DFT results

| compound | symmetry | theory | volume [Å3/atom] | observed |
|---|---|---|---|---|
| BaGe4O9 | P321 | DFT (PBEsol) | 13.2 | BaGe4O9 (P3): volume 13.17 Å³/atom (diffraction) |
| orthorhombic Zr2VGe6 | C222, #21 | PET-OMat-S (machine-learned potential) | 17.2 | - |